DFT results

[MACE-MPA-0 (machine-learned potential)] CaCo2Sn7 [I4/mmm]: volume = 22.5 Å³ per atom
[PET-OMat-S (machine-learned potential)] CoAu5In2Bi2 [P3m1, no. 156], at 1 GPa: volume = 22.1 Å³ per atom
[SevenNet-l3i5 (machine-learned potential)] Zr4GaPbC2 [P-6m2, no. 187]: volume = 18.0 Å³ per atom
[MACE-MPA-0 (machine-learned potential)] Ir2Cu [P2/m, no. 10]: volume = 13.7 Å³ per atom
[HSE06] NiAuAgSn2 [P3m1, no. 156]: volume = 19.4 Å³ per atom
[rev-vdW-DF2] Ga2Se2S [R3m, no. 160]: volume = 22.4 Å³ per atom
[WC] Zr2PdNi3In2 [P-4m2, no. 115]: volume = 15.9 Å³ per atom
[PBEsol] InMnVF6 [P312, no. 149]: volume = 16.4 Å³ per atom
[PET-OMAD-S (machine-learned potential)] LiNbIrAl [F-43m, no. 216]: volume = 14.3 Å³ per atom
[SevenNet-l3i5 (machine-learned potential)] ScAg5As [P4/mmm, no. 123], +1% biaxial strain in the (001) plane: volume = 20.0 Å³ per atom
[r²SCAN] BaAu2AlSn [P4/nmm, no. 129], at 2 GPa: volume = 23.8 Å³ per atom
[rSCAN] SrMg6Al2 [P4/mmm], +1.5% biaxial strain in the (001) plane: volume = 24.4 Å³ per atom
[HSE06] FeNb2O6 [P42/mnm]: volume = 11.5 Å³ per atom [experiment: FeNb2O6 (Pbcn): volume 11.43 Å³/atom (diffraction)]
[HSE03] LaRuPtSi2 [P4/nmm, no. 129]: volume = 17.7 Å³ per atom
[PBEsol] Cs2TlCl3 [Immm, no. 71]: volume = 37.5 Å³ per atom
[MS-PBEl] LuSbO4 [I41/amd]: volume = 14.5 Å³ per atom